CuGaO2 doped with magnesium (10^20.7 atoms/cm³) and silver (10^17.4 atoms/cm³) and grown in 10^−0.5 bar of hydrogen at 1100 °C, copper share 1 and anion share 0.6 was studied in our DFT code (r2SCAN) (remark: hydrogen from H2 or its compound with the anion, whichever gives it the lower chemical potential; a lower limit), where its log₁₀ solid solubility (cm⁻³) equals 21.50.
AuIn2 (C1) evaluated at 0.3 on the In-richness scale was studied in PBE, where its spread in work function equals 139 meV and its mean surface stress equals 0.650 N/m.
Within r2SCAN, the (11-1) surface plane of K7LiSc8Cl16F16 [C2] is found to have an E_surf of 0.4 J/m^2.
MgZrF6 [Fm-3m] was studied in r2SCAN, where its heat of formation equals -4.0 eV/atom.
Ba2BiAlO6 [Fm-3m] was studied in r2SCAN, where its heat of formation equals -2.4 eV/atom.
Within HSE06, tetragonal BaZn2As2 is found to have a calculated energy gap of 0.3 eV. Experiment gives it a band gap of 0.23 eV (tetragonal ThCr2Si2-type (beta), ceramic, four-probe dc conductivity).
AcAl3C3 [Pm-3n] was studied in r2SCAN, where its mean atomic volume equals 14 Å^3/atom.
Within VASP (PBE), 6 µm of 4H-C, doped to 5e16 cm⁻³ (remark: an upper limit) is found to have a log10 of the tunneling current density at breakdown of -20 A/cm².
NaBaScSi2O7 [P2_1/m] was studied in r2SCAN, where its calculated energy gap equals 5.4 eV.
Within r2SCAN, the (102) surface plane of LaCuAs2 [P4/nmm] (remark: on (102), nearest to As and La) is found to have a NH3 dissociation barrier relative to the adsorbed molecule at the r2SCAN level of 0.82 eV, an E_TS for NH3 dissociation in r2SCAN of -0.05 eV and a r²SCAN co-adsorption energy of adjacent NH3 fragments of -0.99 eV.
The (221) surface plane of L12 LaPb3 [Pm-3m] was studied in PBE, where its work function equals 3.5 eV.
Ge(NMe2)Cl3 at 400 °C was studied in our DFT code (PBE-D3), where its ΔE_r on the oxide surface equals -0.15 eV, its log₁₀ S (selectivity for oxide) equals 1.09, its base-10 logarithm of the exposure in Pa·s needed to coat the hole equals 3.37 and its decimal logarithm of the fractional coverage on the more slowly coated surface equals -0.66.
SrZnCl4 [I41/a] was studied in r2SCAN, where its calculated energy gap equals 5.2 eV.
AlVO4 [Cmcm] was studied in HSE06, where its calculated minimum vertical gap between the valence and conduction bands equals 4.76 eV.
Within VASP (PBEsol), Ge, doped with 10^16.1 cm⁻³ Ga, grown at 900 °C is found to have a log10 of the hole concentration in cm⁻³ of 18.78 and an acceptor ionization energy E_A of 0.00790 eV.
Within r2SCAN, a neutral O vacancy in Ba2AlNbO6 [Fm-3m] is found to have a vacancy-induced change in total magnetic moment of 0.00 μB.